Computed values

(C4H4N2)(C2I2) [P-1] by r2SCAN+rVV10 -> volume 15.1 Å³ per atom [observed: volume = 15.73 Å³/atom (293 K, diffraction)]
monoclinic NiMnSi2 [P21, monoclinic] by r2SCAN meta-GGA -> volume 11.3 Å³ per atom
tetragonal In2SbP [I-42d, tetragonal], (110) face by RPBE (remark: on (110), C nearest to In, O to P, at a higher saddle than the lowest, with the bond at 1.76 Å) -> transition-state energy for splitting CO2 in RPBE 1.88 eV
HfMn6Ge6 [P6/mmm] by r2SCAN meta-GGA -> largest atomic moment 2.42 μB, magnetisation 0.00 T, size of the spin polarisation at Fermi level 0.00 %, lead of parallel spins over the best other order -15 meV per magnetic atom